First-principles data

Crystal; Symmetry; Case; Method; Remark; Result; experimental value
Y2S2Se; R-3m; -; r2SCAN+D3(BJ); -; "elastic constant C13 12.75 GPa; elastic constant C33 36.01 GPa; elastic constant C44 6.83 GPa; Poisson's ratio (Hill average) 0.284"; -
L12 TaCo3; -; -; rMS-RPBEl; -; volume 12 Å³/atom; volume = 12.36 Å³/atom (diffraction)
Fe2InSe2; I4/mmm; -; revTPSS; -; calculated band gap 0.0 eV; -
NiRe2O8; P-3; spin-parallel state; rev-vdW-DF2; -; net magnetic moment 0.2 μB/atom; -
FeCo2B; Pnma; (010) in-plane biaxial strain of +1.2%; PBEsol+DMFT; -; "largest lasting moment of a d shell in the paramagnet 1.981 μB; largest instantaneous moment of a d shell 2.441 μB"; -
CaSn4Se5; R-3m; -; HSEsol; -; calculated smallest direct gap 0.181 eV; -
3R-NbS2; -; under 1 GPa; DFT-LDA; -; "density of states within about 0.2 eV of the Fermi level 0.867 states/eV per atom; mean Fermi velocity 2.620 10⁵ m/s"; -
NbP2; C2/m; -; r2SCAN+D3(BJ)-ATM; -; volume 16 Å³/atom; -
NiTiO3; R-3; R-3 site ordering, fraction of unlike pairs = 62%; GGA-PBEsol; not the ground state; net magnetic moment 0.4 μB/atom; -
Ba2HfOS3; Immm; -; MN15-L; -; hole mass (harmonic mean over directions) 0.701 m_e; -
SrSiO3; Pm-3m; -1.5% biaxial strain in the (001) plane; r2SCAN meta-GGA; doubtful; hole mass (harmonic mean over directions) 0.906 m_e; -
Fe6Pd5Ni; Immm; -; GGA-PBEsol; -; "density 10.00 g/cm³; mean distance to the nearest neighbour 2.586 Å; lattice constant a 3.714 Å; lattice constant b 7.414 Å; lattice constant c 11.17 Å; mean distance from the Pd site to its 12 nearest neighbours 2.634 Å"; -